crystal; symmetry; case; method; remark; result; experimental value
B2 iron rhodium; Pm-3m; -; CHGNet 0.3.0 (machine-learned potential); -; volume 13.6 Å³ per atom; volume 13.41 Å³/atom (diffraction)
GaAl₅N₆; Amm2; -; PET-MAD-S 1.6 (machine-learned potential); -; volume 10.0 Å³ per atom; -
GeHf₂N₄; Pm; -; GGA-PBE; -; calculated smallest direct gap 1.527 eV; -
wurtzite aluminum nitride; -; fixed GaN cell; GGA-PBE; without LO-TO splitting; highest zone-center phonon 632 cm⁻¹; AlN (F-43m): highest zone-centre phonon 646 cm⁻¹ (film, infrared spectroscopic ellipsometry)
Ti₃Nb₃Al₂C₄; P-3m1; (0001) in-plane biaxial strain of +1%; MACE-MPA-0 (machine-learned potential); -; "energy relative to the unstrained cell 3.421 meV/atom; mean in-plane stress, positive in tension 4.094 GPa"; -
ordered In₀.₅Al₀.₅P₀.₅As₀.₅; Pmm2; fixed InGaPAs cell; GGA-PBE; -; bulk modulus 61 GPa; -
indium(I) iodide; Cmcm; pressure: 3 GPa; HSE06@PBE; -; calculated band gap 1.02 eV; -
Pt3NiGe2Si2; Pm; -3% biaxial strain in the (001) plane; GGA-PBE; -; volume 15.0 Å³ per atom; -